In the lab, Ba1 S2 Sn1 (P21/c) shows a = 6.092, b = 12.162, c = 6.246 Å (monoclinic, P21/c setting, powder XRD, on the paper's own axes). At the DFT-PBEsol level, monoclinic Ba1 S2 Sn1 [P2$_1$/c] shows a length of lattice vector a of 6.043 Å, a b-axis length of 12.056 Å, a c-axis length of 6.206 Å and a lattice angle β of 96.80 deg.